Calculated properties

Calculations on MgVO4H2 (space group P2/c) with r²SCAN+D3 yield a density of 3.75 g/cm³.
Calculations on iron oxyfluoride (FeOF) (space group P21/c) with r²SCAN+U yield a maximum magnetic moment on an individual atom of 3.81 Bohr magnetons, a net magnetization of 0.00 T and an energy advantage of parallel spin alignment over the best alternative arrangement of -255 meV per magnetic atom. When FeOF (tetragonal, P42/mnm) is measured, the ordered moment is 4.8 μB (for Fe, neutron diffraction).
Calculations on CdTl2C6Se2 (space group P63mc) with r²SCAN+rVV10 yield a volume per atom of 19.1 A^3/atom.
With r²SCAN+rVV10, we obtain for TlCdBr3 (space group Cmcm) a net magnetization of 0.00 Bohr magnetons per atom.
Calculations on Sc2MnGe2 (space group P4/mbm) with GGA-PBE yield a density of 5.41 g/cm³, a cohesive energy of 4.55 eV/atom and a DOS at E_F of 0.73 per eV per atom.
Calculations on Fe5B3 (space group I4/mcm) with r²SCAN yield a formation energy from the elements of -0.24 eV/atom.
With r²SCAN+U, we obtain for La2MnTcO6 (space group R-3) a density of 6.76 g/cm³ and a formation energy with respect to competing phases of -22 meV per atom.
With r²SCAN, we obtain for K2Li2Mg3H10 (space group I4/mmm) a density of 1.51 g/cm³, a formation energy with respect to competing phases of 9 meV per atom and a cohesive energy of 2.32 eV/atom.
With an independent-particle absorption spectrum (PBE, shifted to HSE06's gap), we obtain for LiNdS2 (space group Pm) (gap: HSE06, wavelength: 589, thickness: 500) (remark: 4f levels left out) a calculated absorption onset offset E_onset − E_g of 1.63 eV, an abs. coeff. (589 nm) of 0.44 per μm, a photovoltaic efficiency limit for an absorber thickness of 500 nm of 13.6 %, a 589 nm refractive index of 2.65 and a 589 nm birefringence of 0.133.
With r²SCAN, we obtain for Tl2TiF6 (space group P-3m1) a net magnetization of 0.00 Bohr magnetons per atom.
With HSE, we obtain for rhombohedral Sb2Te3 (space group R-3m) a calculated band gap E_g of 0.48 eV. Experimentally, it has a band gap of 0.2 eV (layered quintuple-layer structure, scanning tunneling spectroscopy).
Calculations on VIr2 (space group Immm) with GGA-PBE yield a rigidity modulus of 149.2 GPa and a modulus of elasticity of 384 GPa.
With r²SCANh, we obtain for PbLaO2Cl (space group P21/m) a calculated smallest direct gap of 4.40 eV, a density of 6.07 g/cm³ and a formation energy with respect to competing phases of 26 meV per atom.
Calculations on LuNi2Si (space group P63/mmc) with r²SCAN yield a formation energy from the elements of -0.73 eV/atom.
Calculations on Li2InPS4 (space group I-42m) with TASK yield a calculated E_g,dir^TASK − E_g,fund^TASK of 0.13 eV.
Calculations on Ti2AuH2 (space group I4/mmm) with rev-vdW-DF2 yield a volume per atom of 10.9 A^3/atom.